DFT results

According to r2SCAN, Au5Os4Re5Hf12 in C2/m, No. 12 has a heat of formation of -0.34 eV/atom.

According to r2SCANh, silver(I) sulfide in P212121, No. 19 has a volume per atom of 20.0 A^3/atom. Experiment gives Ag2S (P21/c) a volume of 18.93 Å³/atom (diffraction).

According to r2SCAN, Be6BN4 in P3m1, No. 156 has a net spin moment of 0.00 Bohr magnetons per atom.

At the r2SCAN level, Sc4AuZn8Ag3O16 in P-3m1, No. 164 shows a heat of formation of -2.06 eV/atom.

At the r2SCAN level, the (31-1) surface of Y3TaN4 in C2/m shows a NH3 adsorption energy ΔE_ads in the molecular state from r2SCAN of -0.78 eV.

At the r2SCAN level, NiErNd in Cmcm, No. 63 (remark: 4f moments left out) shows a net spin moment of 0.00 Bohr magnetons per atom.

According to a fit to the RPA's screening (on r2SCAN's bands), Al4SbAs3 in P-43m has an inverse screening length μ of 1.16 Å⁻¹.

At the r2SCAN level, InSc15Fe7SrS32 in Cm, No. 8 shows a computed electronic band gap of 0.55 eV.

At the r2SCAN level, strontium lutetium oxide in Pnma, No. 62 shows a bulk modulus B0 of 136 GPa.

At the r2SCAN level, IrLu15O24 in C2, No. 5 shows a volume per atom of 13.8 A^3/atom.

At the r2SCAN level, BiGd15O24 in R3, No. 146 shows a computed electronic band gap of 3.61 eV.

According to r2SCAN, Re2Mo3Ba3Rb2O20 in I41/a, No. 88 has a heat of formation of -2.46 eV/atom.

According to r2SCAN, NbTaNa2Te4 in P-6m2, No. 187 has an electronic contribution to the dielectric constant from r2SCAN of 13.58.

At the r2SCAN level, KNa2CuAg2As2 in C2/m shows a heat of formation of -0.42 eV/atom.

According to r2SCAN, KLaMgTeO6 in R3 has a volume per atom of 12.4 A^3/atom.

At the PBEsol level, Ta2NbB6 in P6/mmm shows a volume per atom of 9.1 A^3/atom.

According to r2SCAN, Pt6AlSi2 in P-62m has a volume per atom of 14.8 A^3/atom.

At the r2SCAN level, SnTa4O11 in P2/c shows a net spin moment of 0.00 Bohr magnetons per atom.

At the r2SCANh level, Cu15B16Se31OH in P1, No. 1 shows a heat of formation of -0.26 eV/atom.

According to vdW-DF3-opt2, cuprous iodide in Pnma, No. 62 has a net spin moment of 0.00 Bohr magnetons per atom.

According to r2SCAN, Hf3Ba8Sb4O24 in Cmmm, No. 65 has a net spin moment of 0.00 Bohr magnetons per atom.

At the r2SCAN level, Zr3In2C2 in R-3m shows a heat of formation of -0.72 eV/atom.

At the PBEsol level, ilmenite-type sodium niobium oxide shows a mass density of 4.25 g/cm^3. Measurements on NaNbO3 (natroniobite) find a density of 4.4 g/cm³ (natural mineral, specific gravity).

According to r2SCAN, KSr3Ir8 in R32 has a volume per atom of 24.3 A^3/atom.

At the r2SCAN level, the hydrogen interstitial in Zr2HfScN4 in R-3m, No. 166 shows a H binding energy (one added atom) of -1.37 eV, a ΔV on adding one H atom of 3.0 Å^3 and a net spin moment change of the simulation cell after inserting one hydrogen atom of 0.00 μB.

According to r2SCAN, a (213)-oriented surface of anatase-type stannic oxide has an E_surf of 1.28 J m-2.

At the r2SCAN level, La2AgAlB9 in I4/mmm shows a net spin moment of 0.00 Bohr magnetons per atom.

According to r2SCAN, a (201)-oriented surface of MoTi3C4 in Cmmm, No. 65 has a H2 adsorption energy ΔE_ads in the molecular state from r2SCAN of -0.15 eV.

At the r2SCAN level, PdCd16Te15 in I-43m, No. 217 shows a mass density of 5.70 g/cm^3 and a cohesive energy of 2.21 eV/atom.

According to r2SCAN, the (010) surface of LiB6C in Amm2 has an E_surf of 2.31 J m-2.

At the HSE06 level, In2AlI5 in C2/m shows a computed electronic band gap of 3.15 eV.

At the r2SCAN level, Cs2Zr7Ta2C6Bi4 in P-1 shows a computed electronic band gap of 0.00 eV.